First-principles data

WVZr (Amm2, orthorhombic) by PBE → ΔH_f -0.07 eV per atom
PbHgF6 (P312) by r²SCAN → ΔH_f -1.90 eV per atom
Os2Be (I4/mmm) by PBE → ΔH_f -0.11 eV per atom
Si2B2O7 (P-31m, trigonal) by r²SCAN → ΔH_f -2.56 eV per atom
CrP2O6 (I4_122, tetragonal) by PBE → ΔH_f -1.96 eV per atom
CuLaTeSe (P2_1/c, monoclinic) by PBE → ΔH_f -1.22 eV per atom
Sr2SiSe4 (P2_1/m, monoclinic) by r²SCAN → ΔH_f -1.61 eV per atom
NaGe2MoO6 (C2/c, monoclinic) by r2SCAN+rVV10 → ΔH_f -1.89 eV per atom
tetragonal W2GdNaO8 (I-4, tetragonal) by r2SCAN+U → ΔH_f -2.67 eV per atom
BiSrRb (R-3m, rhombohedral) by r²SCAN → ΔH_f -0.84 eV per atom
Tl2SiTeO6 (R3) by r2SCAN+rVV10 → ΔH_f -1.62 eV per atom
Fe2RbP2 (I4/mmm, tetragonal) by r2SCAN+rVV10 → ΔH_f -0.47 eV per atom
Zr6FeZn2 (P-62m) by PBE → ΔH_f -0.19 eV per atom
OsHfP (P-62m, hexagonal) by r²SCAN → ΔH_f -0.95 eV per atom
TcKP (P4/nmm, tetragonal) by r2SCAN+rVV10 → ΔH_f -0.46 eV per atom
RuVAsO6 (P42nm) by r²SCAN → ΔH_f -1.70 eV per atom
AuRbCl4 (I4/mcm, tetragonal) by r2SCAN+rVV10 → ΔH_f -1.14 eV per atom [experiment: AuRbCl4 (C2/c): formation enthalpy = -614 kJ/mol (isoperibol solution calorimetry)]
BiYLi2I6 (P2_1/m, monoclinic) by r2SCAN+D4 → ΔH_f -1.23 eV per atom
Rh5La (P6/mmm, hexagonal) by r²SCAN → ΔH_f -0.33 eV per atom
BaSmBi (I4/mmm) by r²SCAN → ΔH_f -0.90 eV per atom
Rb2NaGdCl6 (P21/c) by r2SCAN+rVV10 → ΔH_f -2.47 eV per atom
AlAuTi (P6_3/mmc, hexagonal), no spin by r²SCAN → ΔH_f -0.54 eV per atom
Al3O3(BO3) (P63/m) by HSE06 → ΔH_f -2.96 eV per atom
La2MnAs2S (Cmcm) by r²SCAN → ΔH_f -1.56 eV per atom
CuLaCsTe3 (C2/m, monoclinic) by r2SCAN+rVV10 → ΔH_f -1.16 eV per atom
BiPbIrHf6 (P-6, hexagonal) by r²SCAN → ΔH_f -0.40 eV per atom
K2PdAs2 (Cmcm) by r²SCAN → ΔH_f -0.46 eV per atom
TiMnBr5 (C2/m, monoclinic) by r2SCAN+U+rVV10 → ΔH_f -1.32 eV per atom
Co2FeSc (R-3m, rhombohedral) by PBE → ΔH_f -0.26 eV per atom
Y2RbAsS2 (P-3m1, trigonal) by r²SCAN → ΔH_f -2.04 eV per atom
TlLaCa (Pnma, orthorhombic), no spin by r²SCAN → ΔH_f -0.45 eV per atom
NaIO4 (P2_1/c, monoclinic) by HSE06 → ΔH_f -0.53 eV per atom [experiment: NaIO4 (I41/a): formation enthalpy = -429.3 kJ/mol (298.15 K)]